Simulation summary

With DFT (PBEsol), we obtain for In2B2P3Sb (R3m) a cell volume per atom of 19.8 Å³/atom.
Calculations on CrFe3 (P63/mmc) with DFT (r2SCAN) (remark: doubtful: it relaxed to a cell whose proportions differ from the given one's by over 8%) yield a cell volume per atom of 12.3 Å³/atom.
With DFT (r2SCAN), we obtain for ScCo2C (P6222) a cell volume per atom of 11.3 Å³/atom.
With DFT (r2SCAN), we obtain for Ba2CaMoO6 (C2/m) a cell volume per atom of 14.8 Å³/atom. Experiment gives Ba2CaMoO6 (Fm-3m) a volume of 14.71 Å³/atom (diffraction).
With HSE06+D3(BJ), we obtain for C7H13Cl2N (P212121) a cell volume per atom of 9.3 Å³/atom. Experiment gives C7H13Cl2N (P212121) a volume of 9.96 Å³/atom (293 K, diffraction).
Calculations on CoPd5Si3 (I-4m2) with HISS yield a cell volume per atom of 14.4 Å³/atom.
With N12, we obtain for Co2RuNi2Al5 (P4mm) (-1.5% uniaxial strain along [001]) a cell volume per atom of 11.7 Å³/atom.
With DFT (PBEsol), we obtain for Sc2Nb2Fe2SiGe3 (Cm) ((100)-plane biaxial strain: -1.5%) a cell volume per atom of 15.2 Å³/atom.